DFT results

DFT-PBEsol gives Ti5Sn (space group Cmmm) a formation energy of -0.22 eV per atom. TPSS gives SnSi11 (space group P-4m2) (remark: doubtful: it includes the strain energy of another functional's geometry) a formation energy of 0.06 eV per atom. MACE-MPA-0 (machine-learned potential) predicts that In3TlBr4 (space group Cmmm, orthorhombic) has a formation energy of -0.85 eV per atom. r²SCAN+D4 gives layered antiperovskite Li7O2Br3 (space group I4/mmm, tetragonal) a formation energy of -1.93 eV per atom. hybrid DFT (HSE06) predicts that Al3Ir4Hf (space group P4/mmm, tetragonal) (remark: doubtful: it includes the strain energy of another functional's geometry) has a formation energy of -1.14 eV per atom. PET-OMAD-S (machine-learned potential) gives Ti3CN2 (space group I4/mmm, tetragonal) a formation energy of -1.66 eV per atom. DFT-PBEsol predicts that Sc2C (space group P63mc) has a formation energy of -0.49 eV per atom. hybrid DFT (HSE06) gives CrCaF6 (space group R-3, rhombohedral) a formation energy of -3.20 eV per atom. MACE-MPA-0 (machine-learned potential) predicts that CoPtGeSi (space group Pmn21, orthorhombic) has a formation energy of -0.47 eV per atom. AM05 predicts that C40 VSi2 (space group P6222, hexagonal) (remark: doubtful: it includes the strain energy of another functional's geometry) has a formation energy of -0.65 eV per atom. In experiments on VSi2 (P6222), the formation enthalpy is -0.4222 eV/atom (hexagonal, 298 K). rSCAN gives Ru2TaSi (space group P4/mmm, tetragonal) (remark: doubtful: it includes the strain energy of another functional's geometry) a formation energy of -0.53 eV per atom. r²SCAN+SOC predicts that PtZn2Al (space group P63/mmc) has a formation energy of -0.57 eV per atom. PET-OMat-S (machine-learned potential) predicts that SnGe5Si2 (space group Pmm2, orthorhombic) has a formation energy of 0.05 eV per atom. DFT-PBEsol gives Ti2WHfSi4 (space group Pmm2, orthorhombic) a formation energy of -0.41 eV per atom. DFT-PBEsol gives RuNiIr (space group I4mm) a formation energy of 0.06 eV per atom. r²SCAN+D3(BJ) predicts that SnSSe (space group P-3m1, trigonal) has a formation energy of -0.51 eV per atom. PET-OMAD-S (machine-learned potential) predicts that Au3AgSr4P2Sb2 (space group Imm2, orthorhombic) has a formation energy of -0.83 eV per atom. DFT-PBEsol predicts that KLuO2 (space group R-3m, rhombohedral) has a formation energy of -2.57 eV per atom. hybrid DFT (HSE06) predicts that NbLiO3 (space group P4mm, tetragonal) has a formation energy of -2.66 eV per atom. When NbLiO3 (rhombohedral, R3c) is measured, the formation enthalpy is -1342 kJ/mol, or -2.782 eV/atom (powder, 298 K, oxide melt solution calorimetry with thermochemical cycle). DFT-PBEsol gives GaK4I5 (space group I4, tetragonal) a formation energy of -1.38 eV per atom. PET-OMat-S (machine-learned potential) predicts that Al2Ga4PSb5 (space group P3m1, trigonal) has a formation energy of -0.17 eV per atom. OFR2 gives Sr2IrGe (space group R3m) a formation energy of -0.52 eV per atom. hybrid DFT (HSE06) gives Sc2Te3 (space group R-3c, rhombohedral) (remark: doubtful: it includes the strain energy of another functional's geometry) a formation energy of -1.43 eV per atom. LAK predicts that SrTiPt (space group P4/nmm) has a formation energy of -0.76 eV per atom. MS-PBEl gives Ga4NP2Sb (space group P3m1, trigonal) a formation energy of -0.06 eV per atom. DFT (r2SCAN) predicts that CaMg2AsBi (space group P3m1, trigonal) has a formation energy of -0.88 eV per atom. TM predicts that BiLa2Sb2 (space group Immm, orthorhombic) (remark: doubtful: it includes the strain energy of another functional's geometry) has a formation energy of -1.02 eV per atom. SevenNet-l3i5 (machine-learned potential) predicts that Zr2N2O (space group C2/m, monoclinic) has a formation energy of -2.02 eV per atom. DFT-PBEsol predicts that Li4NF (space group R-3m, rhombohedral) has a formation energy of -1.18 eV per atom. HSE06+D3(BJ) gives Zr3HfSSe7 (space group P3m1, trigonal) a formation energy of -1.59 eV per atom. OFR2 predicts that Al2GaInN3As (space group Pm, monoclinic) has a formation energy of -0.47 eV per atom. DFT-PBEsol predicts that Mg3PBr3 (space group Pm, monoclinic) has a formation energy of -1.17 eV per atom.